Calculated properties

According to DFT-HSE06, SrCaSn2S4 (P2/m) has a mean atomic volume of 25.4 Å3/atom.

According to DFT-PBEsol, Nb3Ru (Fm-3m) has an e-ph coupling constant of 0.272 and a mean free path of electrons at 300 K of 12.43 nm.

According to SevenNet-0 (machine-learned potential), MnRh2Sn (I4/mmm) has a mean atomic volume of 15.6 Å3/atom. In the lab, MnRh2Sn (Fm-3m) shows a volume of 15.27 Å³/atom (diffraction).

At the r²SCAN+SOC level, Ti2MoAlN2 (Imm2) (at a pressure of 4 GPa) shows a mean density of states in a window of roughly ±0.2 eV centred on EF of 0.633 states/eV per atom.

At the DFT-PBEsol level, SrLaAl2Si2 (P-3m1) (remark: doubtful) shows an in-plane Drude plasma frequency of 3.441 eV.

At the DFT-PBEsol level, BeCd2ZnTe4 (R3m) ((0001)-plane biaxial strain: +1%) shows a mean atomic volume of 29.8 Å3/atom.

At the LDA (VWN) level, Sr2Ca2Bi2S (I4/mmm) shows a calculated minimum direct band gap of 0.537 eV.

At the DFT-r2SCAN level, Ba2In6BiSb (Amm2) shows an E_f of -0.45 eV atom⁻¹.

According to DFT-r2SCAN, CuSi (Immm) (at 5 GPa) (remark: without LO-TO splitting) has a highest-frequency Γ mode without LO–TO splitting of 451 1/cm.

According to DFT-PBEsol, ZnAgCu (I4mm) (remark: without LO-TO splitting) has a highest-frequency Γ mode without LO–TO splitting of 196 1/cm.

At the DFT-PBEsol level, Ti3Pd2 (I4/mmm) shows a calculated Eg of 0.00 eV.

According to DFT-HSE06, La2PdZnAs2O2 (P-4m2) (+2.4% biaxial (110) strain at constant perpendicular cell length) has a mean density of states in a window of roughly ±0.2 eV centred on EF of 0.358 states/eV per atom, a strain energy Es of 11.24 meV per atom and a mean in-plane normal stress in the tension-positive convention of 3.760 GPa.

According to DFT-HSE06, Sr2PtPd3 (R-3m) ((10-10)-plane biaxial strain: +1.6%) has a mean density of states in a window of roughly ±0.2 eV centred on EF of 0.301 states/eV per atom, a strain energy Es of 4.763 meV per atom and a mean in-plane normal stress in the tension-positive convention of 2.304 GPa.

At the SCAN level, Cs2TeN2 (R-3m) shows a hole effective mass (harmonic mean over directions) of 1.615 mₑ.

At the DFT-r2SCAN level, LaZrNO2 (I212121) shows a direction-averaged optical dielectric constant of 6.005 and a long-wavelength index of refraction (isotropic average) of 2.450.

According to DFT-r2SCAN, CaPt3Ga4 (P4/mmm) has a mean atomic volume of 18.4 Å3/atom.

According to DFT-r2SCAN, TaAsO5 (P4/nmm) (-3.6% uniaxial strain along [110]) has a wavenumber of the lowest-lying optical phonon at the Brillouin zone centre (negative if imaginary) of -99.29 1/cm, a direction-averaged optical dielectric constant of 3.912 and a long-wavelength index of refraction (isotropic average) of 1.978.

At the DFT (LDA) level, ScInAlN3 (P3m1) (-0.75% uniaxial strain along [1-100]) shows a mean atomic volume of 10.5 Å3/atom.

At the DFT-r2SCAN level, Sb6WO12 (R-3) (remark: doubtful) shows a me* of 1.28 mₑ.

According to DFT (LDA), Sc2SnSb (R-3m) (remark: without LO-TO splitting) has a highest-frequency Γ mode without LO–TO splitting of 254 1/cm.

According to MACE-MPA-0 (machine-learned potential), K3Ta2BiO9 (P-3m1) has a mean atomic volume of 13.8 Å3/atom.

According to DFT-PBEsol, La5ScIn2N2 (I4/mmm) has an E_f of -0.94 eV atom⁻¹.

At the SCAN+rVV10 level, CsNbBr6 (R-3m) (remark: doubtful) shows a hole effective mass (harmonic mean over directions) of 2.505 mₑ.

According to DFT-PBEsol, BaHfAs2O8 (P-3) has a compression modulus of 33 GPa.